| Compound | Space group | System | Theory | Remark | Result | observed |
|---|---|---|---|---|---|---|
| ZnMn$_{2}$CrO$_{6}$ | R3, #146 | +1.5% biaxial strain in the (0001) plane | r2SCAN meta-GGA | - | magnetization M 0.40 μB/atom | - |
| RuAu$_{2}$O$_{2}$F$_{4}$ | C2/m, #12 | - | GGA-PBEsol | doubtful | R(589 nm) 40.88 %; refractive index at 589 nm 1.408; k at 589 nm 1.931 | - |
| Sb (antimony) | C2/m, #12 | - | rVV10 | - | bulk modulus B 34 GPa | Sb (R-3m): bulk modulus = 38.3 GPa (measurement temperature between 1 and 300 K) |
| SrIn2 | P6/mmm | - | GGA-PBEsol | doubtful | N(E) within ~0.2 eV of E$_{F}$ 0.486 states/eV per atom | - |
| Cr3MnSe8 | R-3m | -1.5% biaxial strain in the (0001) plane | vdW-DF2 | - | calculated E$_{g}$ 0.00 eV | - |
| Fe$_{2}$AlB$_{2}$ MAB phase | - | spins up-up-down | MS-B86bl | - | magnetization M 0.14 μB/atom | Fe2AlB2 (orthorhombic Fe2AlB2 type, Cmmm): saturation moment per atom = 0.5 μB (powder, SQUID magnetometry) |
| SnPb$_{3}$O$_{6}$ | R3, #146 | - | SCAN | - | electron band mass 0.79 m0 | - |
| TaTiVZrS$_{8}$ | P2/m, #10 | - | vdW-DF2 | - | N(E) within ~0.4 eV of E$_{F}$ 0.359 states/eV per atom; spin polarization near E$_{F}$ 50.00 %; max. atomic spin moment m$_{s}$ 1.680 μB | - |